Simulation summary

Compound, Symmetry, Case, Theory, Remark, Result, expt.
KNaGeAs2, Ima2, -, PET-OMAD-S+D3(BJ) (machine-learned potential), without LO-TO splitting, ω_max(Γ) 281 cm^-1, -
AgCoVF6, Cmm2, -, PBE+U, -, maximum site-projected spin moment 2.810 Bohr magnetons, -
PdNi5GeSi5, Pmm2, -, DFT (PBE), -, electronic density of states near the Fermi level (within about 0.4 eV) 0.285 states/eV per atom, -
ScHfIr4, F-43m, -, rev-vdW-DF2, doubtful: it includes the strain energy of another functional's geometry, ΔEf -0.7 eV per atom, -
ZrPtS2Se2, -, sheet, WC, -, calculated band-gap energy 0.6 eV, -
Mg3SeTe2, P3m1, +0.5% biaxial strain in the (0001) plane, DFT (PBEsol), -, calculated lowest direct bandgap 1.813 eV, -
HfSnO4, P21/m, -, DFT (PBE), doubtful, calculated band-gap energy 2.6 eV, -
ordered Mg0.25Zn0.75O, Cm, +1% strain applied along the [001] axis, HSE06@PBE, -, calculated lowest direct bandgap 3.106 eV, "Mg0.25Zn0.75O (alloy, wurtzite, P63mc): band gap 3.8 eV (film, 300 K, optical absorption)"